DFT results

* YSc2In2N5 in Imm2: PET-MAD-S 1.6+D3(BJ) (machine-learned potential) volume 12 Å³ per atom
* Nb1 O4 Y1 in P2/c: r2SCAN volume 12 Å³ per atom [measured: Nb1 O4 Y1 (C2/c): volume 12.22 Å³/atom (diffraction)]
* Ge1 Ni1 Ru1 Si1 in P21, under uniaxial strain of +1% in the [010] direction: PBEsol volume 13 Å³ per atom
* 3R-CaSi2, initial space group R-3m, form 1: PET-MAD-S 1.6 (machine-learned potential) volume 22 Å³ per atom [measured: CaSi2 (P-3m1): volume 22.25 Å³/atom (diffraction)]
* Ge2 Ni1 Pt1 in Pmc21: PET-OMat-S (machine-learned potential) volume 15 Å³ per atom
* N5 Nb3 Ta1 V1 in R3m, under 4 GPa: r2SCAN volume 10 Å³ per atom
* MgZn3O4 in P3m1: PET-MAD-S 1.6 (machine-learned potential) volume 12 Å³ per atom
* In3BN4 in Pm: GFN1-xTB (tight binding) volume 14 Å³ per atom
* Ba1 Hf1 O6 Pb1 Zr1 in Pmmm, under uniaxial strain of +2% in the [010] direction: r2SCAN volume 15 Å³ per atom
* hexagonal K3Bi in P63/mmc: PBE volume 43 Å³ per atom [measured: volume 45.17 Å³/atom (diffraction)]
* KYAg10 in P6/mmm, -1.6% uniaxial strain along [1-100]: PET-OMAD-S (machine-learned potential) volume 20 Å³ per atom
* Co1 Ni2 Pd1 in Pmm2, biaxially strained by -2.4% in the (010) plane: EAM (force field) volume 12 Å³ per atom
* simple cubic Sn: r2SCAN volume 29 Å³ per atom [measured: Sn (I41/amd): volume 27.05 Å³/atom (diffraction)]
* CuPt-ordered In0.5Ga0.5As in R3m: PBEsol volume 26 Å³ per atom
* Ag3 Au1 I4 In4 N4 in C2, under uniaxial strain of -1.2% in the [010] direction: PBE volume 25 Å³ per atom
* Cr5 Te8 in C2/m, biaxially strained by +1% in the (001) plane: MACE-MPA-0 (machine-learned potential) (remark: doubtful: it relaxed to a cell whose proportions differ from the given one's by over 8%) volume 26 Å³ per atom
* Hg1 Pb2 Sn1 in Cm: PET-OMat-S (machine-learned potential) (remark: doubtful) volume 30 Å³ per atom
* CdZnO2 in P3m1, -1.5% biaxial strain in the (0001) plane: PBE volume 14 Å³ per atom
* Mg1 S1 in P63mc, biaxially strained by +2% in the (0001) plane: PBE+D3(BJ) volume 23 Å³ per atom [measured: unstrained Mg1 S1 (Fm-3m): volume 17.61 Å³/atom (diffraction)]
* Bi1 Cd2 Cl1 in R-3m: PET-OMat-S (machine-learned potential) volume 29 Å³ per atom
* ZnPbSe2 in R-3m: PET-OMAD-S (machine-learned potential) volume 23 Å³ per atom
* Au1 Na2 Sn1 in F-43m: PET-MAD-S 1.6 (machine-learned potential) volume 21 Å³ per atom
* O2 Si1 in P1, biaxially strained by -0.5% in the (001) plane: PBEsol volume 17 Å³ per atom [measured: unstrained O2 Si1 (P1): volume 14.74 Å³/atom (diffraction)]
* Be2Cd2HgSe5 in P3m1: PBE volume 25 Å³ per atom
* N2 Nb1 Ru1 in P4/mmm: SevenNet-l3i5 (machine-learned potential) volume 11 Å³ per atom
* Ag1 Ni1 in P4/mmm: PBE volume 14 Å³ per atom
* Cd3S2Se in P3m1: Stillinger-Weber (force field) volume 26 Å³ per atom
* Ga4 N3 P1 in P-43m: PBEsol volume 13 Å³ per atom
* Sr2MnCoO6 in Fm-3m, -2.4% uniaxial strain along [110]: SevenNet-l3i5 (machine-learned potential) (remark: doubtful) volume 12 Å³ per atom
* LaMnBiO in P4/nmm, at 4 GPa: r2SCAN volume 21 Å³ per atom
* Nb1 O4 V1 in Pmmm, spins antiparallel between neighbouring (001) planes: PBE volume 11 Å³ per atom
* ordered Ga0.5Al0.5N in P3m1, biaxially strained by -1% in the (11-20) plane: PBE volume 11 Å³ per atom